| Crystal | Space group | System | Method | Remark | Result | expt. |
|---|---|---|---|---|---|---|
| cubic ScZrCo4 | #216 | - | PBEsol+DMFT | - | largest lasting moment of a d shell in the paramagnet 0.246 μB; largest instantaneous moment of a d shell 1.466 μB; mass enhancement of the quasiparticles 1.442 | - |
| Nb2Ru | I4/mmm | - | PBEsol | - | bulk modulus 232 GPa | - |
| tetragonal BeMgSn2P4 | #121 | - | HSE06 | - | mean electron effective mass 0.17 m_e | - |
| orthorhombic Mo3WN2 | #25 | ε = +2% along [001], all other strain components zero | MN15-L | - | density of states within about 0.2 eV of the Fermi level 0.365 states/eV per atom | - |
| In2AlGaAs2Sb2 | Pm | -3% biaxial strain in the (001) plane | r2SCAN | without LO-TO splitting | highest zone-center phonon frequency 342 cm-1 | - |
| rock-salt AlN | - | ε_biax = -1% in the (110) plane | PBEsol | - | static dielectric constant 17.1 | unstrained AlN (wurtzite, P63mc): static permittivity = 8.8 |
| 2H-BaNiO3 | - | ε_[0001] = -1%, uniaxial | OFR2 | - | volume 12.8 Å³/atom | unstrained BaNiO3 (P63/mmc): volume = 13.20 Å³/atom (diffraction) |
| CaZrGeO5 | C2/c | +1.6% biaxial strain in the (001) plane | HSE06 | - | calculated smallest direct gap 5.552 eV | - |